Q: What does GGA-PBEsol give for TaSiC₂ (space group #160)?
A: The calculated density is 7.933 g/cm3, the average nearest-neighbor distance ⟨d_NN⟩ is 1.958 angstrom, the length of lattice vector a is 3.193 angstrom, the c lattice constant is 16.58 angstrom and the mean distance between the tantalum site and the 4 closest atoms is 2.072 angstrom.

Q: What does GGA-PBEsol give for TaVO₅ (space group #10)?
A: The calculated density is 6.640 g/cm3, the average nearest-neighbor distance ⟨d_NN⟩ is 1.874 angstrom, the length of lattice vector a is 6.046 angstrom, the length of lattice vector b is 3.648 angstrom, the c lattice constant is 7.104 angstrom and the angle between the a and c axes of the conventional cell is 95.25 deg.

Task: estimate the GGA-PBE result for rock-salt InP (space group Fm-3m).
Answer: calculated density 5.701 g/cm3, average nearest-neighbor distance ⟨d_NN⟩ 2.769 angstrom, length of lattice vector a 5.538 angstrom and mean distance between the phosphorus site and the 6 closest atoms 2.769 angstrom
Experimentally, InP (F-43m) has a density of 4.79 g/cm³ (theoretical density).

Task: estimate the GGA-PBEsol result for Gd₂MnCoPb₂ (space group #115).
Answer: calculated density 10.30 g/cm3, average nearest-neighbor distance ⟨d_NN⟩ 2.819 angstrom, length of lattice vector a 4.448 angstrom, c lattice constant 6.866 angstrom and mean distance between the gadolinium site and the 10 closest atoms 3.151 angstrom

Q: What does GGA-PBEsol give for Sr₂ZrTiO₆ (space group #99)?
A: The calculated density is 5.221 g/cm3, the average nearest-neighbor distance ⟨d_NN⟩ is 2.094 angstrom, the length of lattice vector a is 3.996 angstrom, the c lattice constant is 8.171 angstrom and the minimum distance from Ti to any other atom is 1.805 angstrom.

Q: What does GGA-PBEsol give for CaCu₂Ge₂ (space group #139)?
A: The calculated density is 6.122 g/cm3, the average nearest-neighbor distance ⟨d_NN⟩ is 2.565 angstrom, the length of lattice vector a is 4.098 angstrom, the c lattice constant is 10.09 angstrom and the mean distance between the copper site and the 4 closest atoms is 2.419 angstrom.
In experiments on it, a = 4.139, c = 10.232 Å (ThCr2Si2 type).

Q: What does GGA-PBEsol give for Cu₂Fe₂PAs (space group #99)?
A: The calculated density is 8.126 g/cm3, the average nearest-neighbor distance ⟨d_NN⟩ is 2.259 angstrom, the length of lattice vector a is 3.382 angstrom, the c lattice constant is 6.159 angstrom and the first-shell ⟨d⟩ at the Fe site is 2.616 angstrom.

Q: What does GGA-PBEsol give for olivine lithium magnesium phosphate?
A: The calculated density is 2.998 g/cm3, the average nearest-neighbor distance ⟨d_NN⟩ is 1.696 angstrom, the length of lattice vector a is 10.14 angstrom, the length of lattice vector b is 5.891 angstrom, the c lattice constant is 4.683 angstrom and the mean distance between the magnesium site and the 6 closest atoms is 2.098 angstrom.
When LiMgPO4 (Pnma) is measured, a = 10.147, b = 5.909, c = 4.692 Å (diffraction, on the paper's own axes).

Q: What does GGA-PBE give for NiV2 (space group Fm-3m)?
A: The calculated density is 6.118 g/cm3, the average nearest-neighbor distance ⟨d_NN⟩ is 2.419 angstrom, the length of lattice vector a is 5.586 angstrom and the mean distance between the vanadium site and the 4 closest atoms is 2.419 angstrom.

Q: What does GGA-PBEsol give for niobium pentoxide (Nb₂O₅) (space group #59)?
A: The calculated density is 4.533 g/cm3, the average nearest-neighbor distance ⟨d_NN⟩ is 1.861 angstrom, the length of lattice vector a is 3.820 angstrom, the length of lattice vector b is 12.89 angstrom, the c lattice constant is 3.953 angstrom and the minimum distance from Nb to any other atom is 1.788 angstrom.
Experiment gives Nb2O5 (phase not stated) a density of 4.6 g/cm³ (given as specific gravity).

Task: estimate the GGA-PBE result for K4SnO4 (space group P-1).
Answer: calculated density 2.975 g/cm3, average nearest-neighbor distance ⟨d_NN⟩ 2.315 angstrom, length of lattice vector a 6.591 angstrom, length of lattice vector b 6.606 angstrom, c lattice constant 9.941 angstrom and first-shell ⟨d⟩ at the K site 2.801 angstrom
In the lab, it shows a density of 3.12 g/cm³.

Q: What does LDA give for HfSiN2O (space group Cc)?
A: The calculated density is 5.626 g/cm3, the average nearest-neighbor distance ⟨d_NN⟩ is 1.717 angstrom, the length of lattice vector a is 9.993 angstrom, the length of lattice vector b is 5.579 angstrom, the c lattice constant is 5.309 angstrom and the angle between the a and c axes of the conventional cell is 91.34 deg.

Q: What does GGA-PBEsol give for Ge₃Hf₃N₈ (space group #5)?
A: The calculated density is 8.356 g/cm3, the average nearest-neighbor distance ⟨d_NN⟩ is 1.888 angstrom, the length of lattice vector a is 9.493 angstrom, the length of lattice vector b is 7.529 angstrom, the c lattice constant is 6.652 angstrom and the angle between the a and c axes of the conventional cell is 133.7 deg.

Q: What does GGA-PBEsol give for Au₄NF (space group #215)?
A: The calculated density is 12.25 g/cm3 and the maximum distance from Au to its first-shell neighbors is 2.181 angstrom.

Q: What does GGA-PBEsol give for CaCu5-type LaNi5 (space group P6/mmm)?
A: The calculated density is 8.751 g/cm3, the average nearest-neighbor distance ⟨d_NN⟩ is 2.490 angstrom, the length of lattice vector a is 4.914 angstrom, the c lattice constant is 3.923 angstrom and the mean distance between the lanthanum site and the 18 closest atoms is 3.042 angstrom.
In the lab, LaNi5 (P6/mmm) shows a density of 8.3 g/cm³ and a = 5.023, c = 3.983 Å (CaCu5 type).

Task: estimate the GGA-PBE result for AlIn₂GaO₆ (space group #146).
Answer: calculated density 6.353 g/cm3, average nearest-neighbor distance ⟨d_NN⟩ 1.976 angstrom, length of lattice vector a 5.265 angstrom, c lattice constant 13.80 angstrom and mean distance between the aluminum site and the 6 closest atoms 1.964 angstrom